FeCoPt4Ni2 (space group #139), (100) surface plane, film 7.6 angstroms in thickness by HSE12s → calculated E_gap 0.0 eV
Sr2SnO4 (space group P42/ncm), Zr substituting for Sn, 1 in 4 by HSE06 hybrid DFT → calculated widest band gap in the vicinity of the Fermi level 4.788 eV, calculated E_LUMO − E_HOMO 4.788 eV [experimental value: undoped Sr2SnO4 (Cmce): optical gap = 4.6 eV (roughly, at an unstated temperature, by optical absorption)]
Zr3Ni8Al (space group #8), substitutional Nb impurity at the Zr site (next to 1 Al, 12 Ni and 3 Zr), 1-in-9 replacement by r2SCAN meta-GGA → substitution energy E_sub 1.0 eV
Tl4ZrTe4 (space group #12), (110) surface plane, film 4.0 angstroms in thickness by DFT-LDA → valence band maximum below the vacuum level 4.5 eV
CdS (space group R3m), (11-20) surface, 10.3 Å film by HSE06 hybrid DFT → mean nearest-neighbour distance 2.496 Å, separation of the film's two opposite outermost atomic planes 8.603 Å, minimum interatomic distance 2.445 Å
Fe3Pt (space group P63/mmc), (0001) surface, 10.6 Å film by r2SCAN meta-GGA → net magnetization 2.3 μB per atom
Sc5Ag4In (space group #123), neutral Ag-site vacancy (site 2 of 2), 40 atoms/cell by r2SCAN meta-GGA → density of states within about 0.4 eV of the Fermi energy 0.855 states/eV per atom
BaIr2Sn2 (space group #67), substitutional Pt impurity at the Ir site (4-fold site), 1-in-12 replacement by optB88-vdW → density of states within about 0.4 eV of the Fermi energy 0.640 states/eV per atom